Relaxed structures from a DFT study of Si on Ga's site in GaN (P63mc)

They can include metastable forms and reference structures, such as a clean host or a free molecule. Learned potentials proposed many of the starting structures, and made any amorphous part.

A periodic cell (Ga35N36Si, charge +1), relaxed in r2SCAN with forces of up to 0.13 eV/Å left:
72
Lattice="9.5516 0 0 4.7758 8.2719 0 0 0 10.3689" pbc="T T T"
Si 9.554 1.841 0.001
Ga 3.185 1.856 0.004
Ga 6.381 1.856 0.005
Ga 4.784 4.598 0.002
Ga 7.959 4.588 0.006
Ga 11.161 4.586 0.005
Ga 6.363 7.354 0.006
Ga 9.561 7.359 0.011
Ga 12.758 7.352 0.005
N 9.555 1.838 1.78
N 3.186 1.837 1.948
N 6.373 1.838 1.948
N 7.961 4.592 1.949
N 11.147 4.593 1.948
N 12.741 7.35 1.948
N 6.369 7.35 1.949
N 4.778 4.594 1.954
N 9.554 7.351 1.96
Ga 1.597 0.916 2.566
Ga 4.779 0.917 2.597
Ga 7.961 0.915 2.566
Ga 3.188 3.676 2.599
Ga 6.368 3.676 2.598
Ga 9.555 3.678 2.567
Ga 4.779 6.429 2.6
Ga 7.963 6.432 2.598
Ga 11.146 6.433 2.597
N 1.591 0.926 4.516
N 4.784 0.926 4.55
N 7.976 0.927 4.516
N 9.558 3.668 4.517
N 3.188 3.677 4.551
N 6.379 3.678 4.55
N 4.785 6.44 4.552
N 7.964 6.435 4.552
N 11.154 6.434 4.551
Ga 3.185 1.839 5.184
Ga 6.382 1.839 5.184
Ga 9.559 1.84 5.176
Ga 4.783 4.598 5.182
Ga 7.972 4.594 5.186
Ga 11.146 4.594 5.184
Ga 6.375 7.362 5.186
Ga 9.56 7.356 5.183
Ga 12.744 7.362 5.184
N 3.176 1.829 7.149
N 6.381 1.829 7.15
N 9.554 1.835 7.125
N 4.778 4.593 7.135
N 11.134 4.588 7.15
N 9.554 7.352 7.136
N 7.974 4.587 7.152
N 6.372 7.365 7.153
N 12.738 7.363 7.15
Ga 1.58 0.928 7.781
Ga 4.779 0.914 7.769
Ga 7.977 0.926 7.78
Ga 3.188 3.675 7.767
Ga 6.368 3.675 7.768
Ga 9.555 3.656 7.78
Ga 4.779 6.429 7.768
Ga 7.967 6.434 7.769
Ga 11.143 6.434 7.768
N 4.784 0.924 9.729
N 3.192 3.679 9.721
N 6.378 3.681 9.722
N 4.786 6.438 9.723
N 7.968 6.437 9.731
N 11.152 6.436 9.729
N 1.463 1.005 9.786
N 8.1 0.997 9.784
N 9.563 3.522 9.786

A periodic cell (Ga35N36Si, charge -1), relaxed in r2SCAN:
72
Lattice="9.5516 0 0 4.7758 8.2719 0 0 0 10.3689" pbc="T T T"
Ga 6.372 1.852 -0.001
Ga 9.554 7.353 0.002
N 9.55 1.837 1.767
N 3.181 1.838 1.939
N 6.368 1.839 1.942
N 4.775 4.594 1.945
N 7.959 4.593 1.94
N 11.144 4.593 1.941
N 6.366 7.353 1.936
N 12.737 7.352 1.941
N 9.552 7.353 1.95
Ga 1.594 0.915 2.559
Ga 4.774 0.917 2.588
Ga 7.952 0.914 2.562
Ga 3.185 3.675 2.591
Ga 6.364 3.676 2.592
Ga 9.55 3.679 2.559
Ga 4.775 6.429 2.589
Ga 7.959 6.432 2.586
Ga 11.142 6.432 2.588
N 1.584 0.923 4.505
N 4.776 0.922 4.54
N 7.967 0.924 4.51
N 3.183 3.676 4.542
N 6.369 3.677 4.544
N 9.552 3.666 4.508
N 4.776 6.436 4.54
N 7.958 6.433 4.537
N 11.146 6.433 4.539
Ga 3.18 1.837 5.174
Ga 6.374 1.838 5.176
Ga 9.554 1.838 5.158
Ga 4.777 4.597 5.178
Ga 7.965 4.593 5.175
Ga 11.141 4.593 5.175
Ga 6.368 7.359 5.173
Ga 9.553 7.354 5.174
Ga 12.738 7.358 5.176
N 3.176 1.834 7.14
N 6.378 1.833 7.141
N 9.553 1.837 7.107
N 4.777 4.595 7.128
N 7.97 4.59 7.14
N 11.134 4.591 7.139
N 6.367 7.362 7.138
N 9.553 7.352 7.124
N 12.735 7.364 7.14
Ga 1.577 0.926 7.763
Ga 4.776 0.913 7.763
Ga 7.976 0.927 7.768
Ga 3.184 3.677 7.762
Ga 6.366 3.676 7.763
Ga 9.552 3.656 7.766
Ga 4.775 6.431 7.763
Ga 7.962 6.436 7.761
Ga 11.139 6.435 7.763
N 4.776 0.918 9.719
N 3.184 3.679 9.714
N 6.369 3.677 9.716
N 4.775 6.434 9.715
N 7.962 6.435 9.718
N 11.144 6.434 9.72
N 1.462 1 9.77
N 8.094 1 9.774
N 9.551 3.516 9.772
Si 9.556 1.836 10.355
Ga 3.184 1.855 10.366
Ga 4.779 4.597 10.364
Ga 7.951 4.588 10.367
Ga 11.153 4.585 10.367
Ga 6.357 7.348 10.364
Ga 12.75 7.351 10.367

A periodic cell (Ga69N70Si, charge +1), relaxed in r2SCAN:
140
Lattice="9.5516 5.5146 -5.1844 3.1839 11.0292 5.1844 11.1435 -2.7573 5.1844" pbc="T T T"
N 9.551 7.353 -3.405
N 7.963 4.598 -3.237
N 11.143 4.598 -3.238
Ga 6.365 3.675 -2.596
Ga 9.552 3.67 -2.591
Ga 7.954 6.431 -2.616
Ga 11.149 6.432 -2.619
N 7.969 6.439 -0.671
N 11.133 6.44 -0.673
N 9.553 9.178 -0.673
N 1.455 0.998 -0.591
N 6.367 3.677 -0.646
N 9.555 3.673 -0.642
N 12.745 3.676 -0.642
N 15.95 3.678 -0.639
N 14.328 6.433 -0.645
N 12.739 9.193 -0.643
N 11.144 11.948 -0.644
Ga 6.355 1.838 -0.007
Ga 9.549 1.834 -0.003
Ga 12.733 1.837 -0.004
Ga 3.173 1.855 0.002
Ga 4.78 4.598 -0.004
Ga 7.961 4.596 -0.012
Ga 11.147 4.599 -0.014
Ga 14.338 4.597 -0.003
Ga 17.523 4.612 0.005
Ga 6.369 7.354 -0.012
Ga 9.552 7.353 -0.003
Ga 12.733 7.353 -0.01
Ga 15.915 7.356 -0.002
Ga 7.965 10.112 -0.014
Ga 11.142 10.108 -0.01
Ga 14.333 10.114 -0.002
Ga 12.736 12.863 -0.002
N 3.18 1.841 1.945
N 6.366 1.838 1.946
N 15.917 1.837 1.95
N 1.592 4.593 1.945
N 4.776 4.596 1.948
N 7.963 4.596 1.942
N 11.144 4.599 1.94
N 17.515 4.597 1.948
N 6.37 7.356 1.943
N 9.552 7.353 1.944
N 12.732 7.35 1.942
N 15.918 7.35 1.95
N 19.104 7.351 1.947
N 7.963 10.11 1.941
N 11.139 10.109 1.942
N 17.514 10.109 1.947
N 12.732 12.868 1.95
N 15.92 12.871 1.947
N 4.781 -0.918 1.953
N 9.56 1.831 1.962
N 12.725 1.83 1.961
N 14.326 4.592 1.951
N 14.328 10.111 1.951
N 9.547 12.869 1.951
Ga 4.778 0.919 2.59
Ga 7.955 0.922 2.585
Ga 11.142 0.899 2.582
Ga 14.327 0.919 2.585
Ga 3.19 3.681 2.595
Ga 6.37 3.678 2.586
Ga 9.556 3.678 2.581
Ga 12.73 3.675 2.583
Ga 15.916 3.675 2.588
Ga 4.778 6.436 2.586
Ga 7.96 6.434 2.584
Ga 11.142 6.434 2.589
Ga 14.323 6.434 2.588
Ga 17.506 6.438 2.594
Ga 20.696 6.44 2.566
Ga 6.37 9.195 2.581
Ga 9.551 9.191 2.589
Ga 12.732 9.19 2.581
Ga 15.92 9.191 2.586
Ga 19.106 9.198 2.589
Ga 7.955 11.945 2.583
Ga 11.14 11.945 2.588
Ga 17.512 11.949 2.586
Ga 14.327 11.95 2.585
Ga 15.926 14.705 2.589
N 7.961 0.918 4.539
N 14.327 0.918 4.539
N 12.722 3.648 4.54
N 6.373 3.675 4.539
N 9.567 3.652 4.539
N 15.92 3.675 4.538
N 4.778 6.438 4.539
N 7.961 6.433 4.538
N 11.145 6.429 4.545
N 14.322 6.426 4.546
N 17.511 6.437 4.542
N 3.185 9.192 4.54
N 6.355 9.215 4.539
N 9.549 9.193 4.545
N 12.732 9.188 4.538
N 15.921 9.188 4.54
N 19.109 9.198 4.542
N 7.929 11.949 4.54
N 11.135 11.946 4.546
N 14.326 11.949 4.54
N 17.514 11.949 4.545
N 20.712 11.972 4.546
N 9.687 -1.761 4.594
N 11.144 0.761 4.593
Si 11.142 -0.919 5.178
Ga 9.543 1.823 5.187
Ga 12.744 1.82 5.187
Ga 7.966 4.592 5.178
Ga 11.145 4.594 5.185
Ga 14.322 4.585 5.178
Ga 6.368 7.36 5.178
Ga 9.552 7.353 5.182
Ga 12.734 7.355 5.185
Ga 15.914 7.353 5.182
Ga 4.759 10.11 5.187
Ga 7.959 10.112 5.185
Ga 11.144 10.107 5.185
Ga 14.325 10.109 5.161
Ga 17.51 10.109 5.181
Ga 20.702 10.118 5.182
Ga 19.105 12.868 5.184
Ga 22.307 12.868 5.189
N 11.146 4.6 7.137
N 14.326 4.595 7.131
N 9.553 7.354 7.136
N 12.738 7.365 7.15
N 15.916 7.364 7.147
N 11.155 10.107 7.149
N 14.325 10.11 7.116
N 17.498 10.106 7.146
Ga 12.736 3.679 7.775
Ga 11.143 6.439 7.775
Ga 14.327 6.43 7.77
Ga 9.556 9.189 7.775
Ga 12.752 9.201 7.77
Ga 15.9 9.201 7.767

A periodic cell (Ga35N36Si, charge +1), relaxed in HSE06:
72
Lattice="9.5516 0 0 4.7758 8.2719 0 0 0 10.3689" pbc="T T T"
Ga 3.189 1.861 0.01
Ga 6.377 1.86 0.01
Ga 4.783 4.598 0.004
Ga 7.951 4.589 0.008
Ga 11.166 4.585 0.009
Ga 6.358 7.346 0.007
Ga 12.761 7.347 0.009
Ga 9.56 7.355 0.012
N 9.554 1.837 1.783
N 7.96 4.594 1.949
N 6.369 7.349 1.948
N 3.188 1.839 1.951
N 6.369 1.839 1.951
N 4.779 4.593 1.956
N 11.149 4.593 1.951
N 12.74 7.35 1.951
N 9.555 7.352 1.96
Ga 1.603 0.912 2.565
Ga 4.778 0.916 2.601
Ga 7.953 0.913 2.568
Ga 3.19 3.677 2.602
Ga 6.368 3.677 2.602
Ga 9.554 3.685 2.565
Ga 4.779 6.429 2.6
Ga 7.964 6.434 2.599
Ga 11.145 6.433 2.6
N 1.591 0.927 4.515
N 7.975 0.926 4.517
N 9.559 3.67 4.514
N 4.784 0.924 4.554
N 3.19 3.678 4.554
N 6.377 3.678 4.554
N 4.783 6.438 4.551
N 7.967 6.436 4.551
N 11.153 6.435 4.553
Ga 3.185 1.839 5.181
Ga 6.38 1.839 5.183
Ga 9.559 1.841 5.166
Ga 4.783 4.598 5.184
Ga 7.972 4.595 5.18
Ga 11.146 4.594 5.182
Ga 6.374 7.361 5.179
Ga 9.559 7.355 5.185
Ga 12.744 7.36 5.182
N 9.554 1.837 7.115
N 4.779 4.594 7.137
N 7.973 4.589 7.149
N 11.136 4.589 7.15
N 6.371 7.362 7.147
N 9.555 7.351 7.14
N 3.177 1.831 7.15
N 6.381 1.831 7.151
N 12.738 7.363 7.15
Ga 1.577 0.927 7.768
Ga 4.779 0.914 7.772
Ga 7.981 0.928 7.77
Ga 3.189 3.677 7.77
Ga 6.37 3.677 7.771
Ga 9.555 3.655 7.768
Ga 4.779 6.431 7.77
Ga 7.966 6.435 7.77
Ga 11.144 6.434 7.772
N 4.783 0.922 9.733
N 3.193 3.68 9.725
N 6.374 3.68 9.725
N 4.784 6.434 9.724
N 7.967 6.437 9.732
N 11.153 6.436 9.734
N 1.473 0.999 9.778
N 8.095 0.997 9.782
N 9.561 3.526 9.78
Si 9.561 1.839 10.365

A periodic cell (Ga35N36Si, net moment 1 μB), relaxed in HSE06:
72
Lattice="9.5516 0 0 4.7758 8.2719 0 0 0 10.3689" pbc="T T T"
Ga 3.187 1.858 0.009
Ga 6.376 1.856 0.009
Ga 4.783 4.597 0.005
Ga 7.954 4.588 0.007
Ga 11.161 4.585 0.008
Ga 6.359 7.347 0.006
Ga 12.758 7.349 0.007
Ga 9.559 7.354 0.012
N 9.555 1.837 1.78
N 7.961 4.594 1.949
N 6.37 7.349 1.948
N 3.189 1.84 1.952
N 6.371 1.84 1.952
N 4.78 4.594 1.958
N 11.15 4.593 1.951
N 9.556 7.353 1.961
N 12.741 7.351 1.95
Ga 1.603 0.913 2.564
Ga 4.78 0.917 2.6
Ga 7.955 0.914 2.567
Ga 3.191 3.677 2.603
Ga 6.37 3.677 2.604
Ga 9.555 3.683 2.564
Ga 4.78 6.429 2.6
Ga 7.965 6.433 2.597
Ga 11.147 6.433 2.598
N 1.59 0.925 4.514
N 7.974 0.925 4.516
N 9.558 3.669 4.514
N 7.965 6.435 4.55
N 4.782 0.924 4.553
N 3.189 3.678 4.554
N 6.375 3.678 4.555
N 4.782 6.436 4.551
N 11.152 6.434 4.551
Ga 3.184 1.838 5.182
Ga 6.38 1.838 5.183
Ga 9.558 1.84 5.164
Ga 4.782 4.598 5.187
Ga 7.971 4.594 5.181
Ga 11.146 4.594 5.182
Ga 6.374 7.36 5.18
Ga 9.559 7.355 5.184
Ga 12.744 7.36 5.182
N 9.555 1.838 7.113
N 4.78 4.595 7.14
N 7.974 4.591 7.148
N 11.138 4.591 7.149
N 6.372 7.364 7.147
N 9.556 7.352 7.137
N 12.739 7.364 7.149
N 3.179 1.832 7.15
N 6.381 1.833 7.151
Ga 1.578 0.928 7.77
Ga 4.78 0.914 7.773
Ga 7.981 0.928 7.772
Ga 3.189 3.677 7.773
Ga 6.372 3.677 7.773
Ga 9.556 3.656 7.77
Ga 4.78 6.433 7.772
Ga 7.967 6.436 7.771
Ga 11.145 6.436 7.773
N 4.781 0.921 9.733
N 3.191 3.68 9.727
N 6.374 3.679 9.727
N 4.782 6.434 9.726
N 7.966 6.436 9.731
N 11.151 6.435 9.733
N 1.469 0.999 9.778
N 8.096 0.998 9.782
N 9.559 3.522 9.78
Si 9.56 1.837 10.364

A periodic cell (Ga35N36Si, charge +1), relaxed in DD-RSH-CAM:
72
Lattice="9.5516 0 0 4.7758 8.2719 0 0 0 10.3689" pbc="T T T"
Ga 3.188 1.862 0.01
Ga 6.378 1.861 0.01
Ga 4.783 4.598 0.004
Ga 7.951 4.587 0.008
Ga 11.166 4.584 0.009
Ga 6.356 7.346 0.007
Ga 12.763 7.348 0.009
Ga 9.56 7.355 0.012
N 9.554 1.836 1.78
N 7.959 4.594 1.949
N 6.369 7.348 1.949
N 3.188 1.839 1.952
N 6.369 1.839 1.952
N 4.779 4.593 1.957
N 11.149 4.593 1.951
N 12.739 7.349 1.951
N 9.555 7.352 1.96
Ga 1.604 0.912 2.562
Ga 4.779 0.916 2.601
Ga 7.953 0.913 2.565
Ga 3.19 3.677 2.602
Ga 6.368 3.677 2.602
Ga 9.554 3.685 2.562
Ga 4.779 6.429 2.6
Ga 7.964 6.434 2.598
Ga 11.145 6.433 2.6
N 1.591 0.927 4.514
N 7.976 0.926 4.516
N 9.56 3.67 4.514
N 4.784 0.924 4.555
N 3.19 3.678 4.554
N 6.377 3.678 4.554
N 4.783 6.438 4.552
N 7.967 6.436 4.552
N 11.153 6.436 4.554
Ga 3.185 1.838 5.181
Ga 6.381 1.839 5.182
Ga 9.559 1.841 5.165
Ga 4.783 4.598 5.183
Ga 7.972 4.595 5.18
Ga 11.146 4.594 5.181
Ga 6.374 7.361 5.178
Ga 9.559 7.355 5.185
Ga 12.744 7.361 5.181
N 9.554 1.837 7.114
N 4.779 4.594 7.138
N 7.973 4.589 7.149
N 6.371 7.362 7.148
N 9.555 7.351 7.141
N 3.176 1.83 7.151
N 6.381 1.831 7.152
N 11.136 4.588 7.151
N 12.738 7.363 7.151
Ga 1.576 0.928 7.768
Ga 4.779 0.914 7.771
Ga 7.982 0.929 7.77
Ga 3.189 3.677 7.77
Ga 6.37 3.677 7.771
Ga 9.555 3.654 7.768
Ga 4.779 6.431 7.769
Ga 7.965 6.435 7.769
Ga 11.144 6.434 7.772
N 4.783 0.923 9.734
N 3.193 3.681 9.725
N 6.374 3.681 9.726
N 4.784 6.434 9.725
N 7.967 6.437 9.733
N 11.154 6.436 9.735
N 1.47 1 9.78
N 8.098 0.999 9.784
N 9.561 3.523 9.781
Si 9.561 1.839 10.366

A periodic cell (Ga35N36Si, net moment 1 μB), relaxed in DD-RSH-CAM:
72
Lattice="9.5516 0 0 4.7758 8.2719 0 0 0 10.3689" pbc="T T T"
Ga 3.186 1.859 0.009
Ga 6.377 1.857 0.009
Ga 4.783 4.597 0.005
Ga 7.954 4.587 0.007
Ga 11.161 4.584 0.008
Ga 6.358 7.348 0.006
Ga 12.759 7.35 0.007
Ga 9.559 7.354 0.011
N 9.555 1.837 1.777
N 7.96 4.594 1.95
N 6.37 7.349 1.949
N 3.189 1.84 1.952
N 6.37 1.84 1.952
N 4.78 4.594 1.958
N 11.15 4.593 1.951
N 9.556 7.353 1.961
N 12.741 7.35 1.951
Ga 1.603 0.913 2.562
Ga 4.78 0.917 2.6
Ga 7.955 0.914 2.564
Ga 3.191 3.677 2.603
Ga 6.37 3.677 2.603
Ga 9.555 3.683 2.562
Ga 4.78 6.429 2.6
Ga 7.965 6.433 2.596
Ga 11.147 6.433 2.598
N 1.59 0.926 4.513
N 7.974 0.925 4.516
N 9.558 3.669 4.513
N 4.782 0.924 4.553
N 3.189 3.678 4.555
N 6.375 3.678 4.556
N 4.782 6.437 4.552
N 7.965 6.435 4.55
N 11.152 6.434 4.551
Ga 3.184 1.838 5.182
Ga 6.38 1.838 5.182
Ga 9.558 1.84 5.163
Ga 4.782 4.598 5.187
Ga 7.971 4.594 5.18
Ga 11.146 4.593 5.181
Ga 6.373 7.36 5.179
Ga 9.559 7.354 5.183
Ga 12.744 7.36 5.181
N 9.555 1.838 7.112
N 4.78 4.595 7.141
N 7.974 4.591 7.149
N 11.138 4.59 7.15
N 6.372 7.364 7.147
N 9.556 7.352 7.138
N 12.739 7.364 7.15
N 3.178 1.832 7.151
N 6.382 1.832 7.151
Ga 1.577 0.929 7.769
Ga 4.78 0.914 7.773
Ga 7.983 0.929 7.772
Ga 3.189 3.677 7.773
Ga 6.372 3.677 7.773
Ga 9.556 3.655 7.77
Ga 4.78 6.433 7.772
Ga 7.967 6.436 7.771
Ga 11.145 6.436 7.773
N 4.781 0.921 9.734
N 3.191 3.68 9.728
N 6.374 3.679 9.728
N 4.782 6.434 9.727
N 7.966 6.436 9.732
N 11.151 6.435 9.734
N 1.467 1 9.78
N 8.099 1 9.784
N 9.559 3.519 9.781
Si 9.56 1.837 10.364
